According to HSE06@PBE, a (001)-oriented surface of rocksalt rubidium chloride [Fm3̄m, cubic] (t_film = 6.7 Å) has a CBM depth below vacuum of 1.05 eV. Measurements on RbCl (Fm-3m) find an electron affinity of 0.5 eV (film, photoelectric yield with synchrotron radiation).

According to PBE+D3(BJ), a (100)-oriented surface of B2 Ba2 Ca1 O6 [C2/m, monoclinic] (t_film = 12.6 Å) has an ionization energy of 4.01 eV.

At the PBEsol level, ordered Na₁.₂₅Li₀.₇₅O [P4̄3m, cubic] shows a conduction-band effective mass of 0.40 mₑ.

According to HSEsol, a two-dimensional (2D) nanosheet of HfS₂ (hafnium disulfide) has a calculated bandgap of 1.92 eV.

At the PET-OMat-S+D3(BJ) (machine-learned potential) level, a neutral vacancy on the Lu sublattice in KLuF₄ (potassium lutetium tetrafluoride) [R3̄m, rhombohedral] (pure-element reservoirs, 24-atom supercell) shows an E_form of 17.36 eV.

At the rev-vdW-DF2 level, Bi3 S6 Sb1 [Cm, monoclinic] (remark: doubtful: the cell and its end members may not have kept one structure) shows an enthalpy of mixing ΔH_mix from the C2/m end members Sb₂S₃ and Bi₂S₃ of 7.500 meV atom⁻¹.

At the LDA level, a two-dimensional (2D) nanosheet of Pt1 Se1 Te1 [P3m1, trigonal] (3 monolayers) (remark: doubtful) shows an electron work function of 5.46 eV.

At the LDA level, a (112̄0)-oriented surface of As4 Cd1 Ga4 S1 [R3m, rhombohedral] (t_film = 4.0 Å) shows an ionization energy of 5.45 eV.

At the LDA level, a two-dimensional (2D) nanosheet of 2H-WSSe [P6₃mc, hexagonal] (2 monolayers) shows a directional harmonic mean hole mass ⟨1/mh*⟩⁻¹ of 1.018 mₑ.

At the PBE level, a (101̄1)-oriented surface of Al3 Cu2 [R3̄m, rhombohedral] (t_film = 4.9 Å) shows an electron work function of 4.23 eV.

According to HSE06, an In-on-Fe substitution (site 2 of 3) in Fe5 Mn1 Se6 [P3̄m1, trigonal] (20% In-doped) has a cell spin magnetic moment of 5.474 Bohr magnetons and a highest spin magnetic moment among all atomic sites of 4.088 Bohr magnetons.

At the rev-vdW-DF2 level, a two-dimensional (2D) nanosheet of Co1 Fe1 Te2 [P4̄m2, tetragonal] (1-layer-thick film) (remark: doubtful) shows a formation energy per atom of 0.05 eV/atom.

At the rVV10 level, a two-dimensional (2D) nanosheet of Mo1 Se1 Te1 [P3m1, trigonal] (1-layer-thick film) (remark: doubtful) shows a CBM depth below vacuum of 4.29 eV.

At the r²SCAN+D4 level, C1 Si5 [I4̄m2, tetragonal] shows an electronic DOS in a window of about ±0.4 eV centered on the Fermi energy of 0.057 states/eV per atom.

At the HSEsol level, a sheet of SnGeSe2 [Pmc21] (2 layers) (remark: doubtful) shows an ionization energy of 5.26 eV.

At the PBEsol level, a neutral vacancy on the Zr sublattice in rutile-type zirconia (O-rich limit, 24-atom supercell) (remark: doubtful) shows an E_form of 6.32 eV.

At the PBE level, a (112̄0)-oriented surface of Fe1 N2 Ta1 [P6̄m2, hexagonal] (t_film = 4.4 Å) shows an avg. NN distance rNN of 2.007 angstrom, a film thickness measured between the outermost atomic centers of 2.797 angstrom and a smallest interatomic separation of 1.929 angstrom.

At the LDA level, S2 Se4 Sn3 [Cm, monoclinic] shows a volume per atom of 23.6 A^3/atom.

At the PBE level, As substituting for Ge (site 6 of 7) in Ge7Si5 [P3m1] (3.57% As) (remark: doubtful) shows a cell spin magnetic moment of 0.438 Bohr magnetons and a highest spin magnetic moment among all atomic sites of 0.008 Bohr magnetons.

According to PBE, As2 Co1 Li2 Mn1 [P4̄m2, tetragonal] (remark: doubtful) has an electronic DOS in a window of about ±0.2 eV centered on the Fermi energy of 0.580 states/eV per atom, an electron spin polarization in an energy window around EF of 0.46 % and a highest spin magnetic moment among all atomic sites of 2.506 Bohr magnetons.

According to LDA, neutral S on the Mo site in Mo1 S2 Se2 Ti1 [P6̄m2, hexagonal] (pure-element reservoirs, 24-atom supercell) (remark: doubtful: it includes the strain energy of another functional's geometry) has an E_form of 4.25 eV.

At the PBE+D3(BJ) level, a two-dimensional (2D) nanosheet of Hf2 S1 Se1 Te2 [Cm, monoclinic] (2 monolayers) shows an avg. NN distance rNN of 2.673 angstrom, a thickness d from the bottommost to the topmost atom of 10.29 angstrom and an average spacing between adjacent layers of 6.496 angstrom.

At the PBE level, a vanadium-on-Mo substitution in Mo1 S4 Ta1 [P6̄m2, hexagonal] (doped at 1 in 4, biaxially strained by -1.2% in the (0001) plane) (remark: doubtful) shows an electronic DOS in a window of about ±0.4 eV centered on the Fermi energy of 0.452 states/eV per atom.

At the PBE level, ordered Sc₀.₅Al₀.₅N [P4/mmm, tetragonal] shows a volume per atom of 10.2 A^3/atom.